Simulation summary

Pb4O2F2IBr (Cmm2); GGA-PBEsol; energy of formation: -1.51 eV/atom
Cs2Au2Se3S (Amm2); PET-OMat-S (machine-learned potential); energy of formation: -0.62 eV/atom
intermetallic Ta3NbV6Al2 (R3m); r²SCAN; energy of formation: -0.17 eV/atom
indium telluride (In3Te) (R-3m); PBEsol+D3(BJ) (remark: doubtful: it includes the strain energy of another functional's geometry); energy of formation: -0.05 eV/atom
intermetallic Hf2PdAl3 (R-3m); HSE (remark: doubtful: it includes the strain energy of another functional's geometry); energy of formation: -0.71 eV/atom
niobium silver chloride (Nb2AgCl12) (P-1); rVV10; energy of formation: -1.28 eV/atom
magnesium cadmium rhodium germanide (MgCd3Rh4Ge2) (Cm); WC (remark: doubtful: it includes the strain energy of another functional's geometry); energy of formation: -0.33 eV/atom
intermetallic Hf3ZrSn2 (P-4m2); LDA (remark: doubtful: it includes the strain energy of another functional's geometry); energy of formation: -0.37 eV/atom
Li5In4 (P-3m1); AM05 (remark: doubtful: it includes the strain energy of another functional's geometry); energy of formation: -0.30 eV/atom
CdIn2GeSbAs3 (Cm); OFR2; energy of formation: -0.16 eV/atom
zinc zirconium nitride (ZnZr2N) (R-3m); MS-PBEl (remark: doubtful: it includes the strain energy of another functional's geometry); energy of formation: -0.97 eV/atom
Ga4N2PAs (R3m); MS-PBEl (remark: doubtful: it includes the strain energy of another functional's geometry); energy of formation: -0.07 eV/atom
intermetallic Ti4IrAu (P4/mmm); GGA-PBEsol; energy of formation: -0.54 eV/atom
intermetallic Hf2RhAu (P4/mmm); PET-OMAD-S (machine-learned potential) (remark: doubtful: it relaxed to a cell whose proportions differ from the given one's by over 8%); energy of formation: -0.63 eV/atom
AgBS2 (C2/m); GGA-PBEsol; energy of formation: -0.21 eV/atom
silver copper silicide (AgCuSi) (P-6m2); SevenNet-0 (machine-learned potential) (remark: doubtful: it relaxed to a cell whose proportions differ from the given one's by over 8%); energy of formation: 0.13 eV/atom
lanthanum indate (P21/m); r²SCAN; energy of formation: -2.77 eV/atom
Pb4SiGe5 (Cm); HSE; energy of formation: 0.24 eV/atom
cadmium iridium fluoride (CdIrF6) (R-3); GGA-PBEsol; energy of formation: -1.71 eV/atom
CaZn7S5Se3 (P3m1); AM05 (remark: doubtful: it includes the strain energy of another functional's geometry); energy of formation: -0.80 eV/atom
Pb2CdSnSe4 (R3m); HSE; energy of formation: -0.55 eV/atom
Ge8S3SeTe4 (R-3m); HSE (remark: doubtful: it includes the strain energy of another functional's geometry); energy of formation: -0.04 eV/atom
zirconium vanadium tin germanide (Zr4V4Sn3Ge) (I4mm); PET-MAD-S 1.6 (machine-learned potential); energy of formation: -0.44 eV/atom
Y2Ga2AlBAs6 (C2); GGA-PBEsol; energy of formation: -0.28 eV/atom
BaSiSe3 (C2/m); MS-PBEl; energy of formation: -1.18 eV/atom
In3Ga5P2As6 (R3m); mBEEF (remark: doubtful: it includes the strain energy of another functional's geometry); energy of formation: -0.34 eV/atom
Cd2Zn3Se3TeS (Cm); r²SCAN; energy of formation: -0.75 eV/atom
LiCuSe (P-6m2); GGA-PBEsol; energy of formation: -0.56 eV/atom
Mg2V2IBr7 (Cm); rVV10 (remark: not the ground state); energy of formation: -1.39 eV/atom
Ca3Al2O6 (I4/mmm); MACE-MPA-0 (machine-learned potential); energy of formation: -3.12 eV/atom; vs experimental value: Ca3Al2O6 (Pa-3): formation enthalpy = -3590 kJ/mol (298 K, thermochemical tables)
NaGaSe2O8 (C2/m); r²SCAN; energy of formation: -1.19 eV/atom
Ca2HgGe (Fm-3m); r²SCAN; energy of formation: -0.67 eV/atom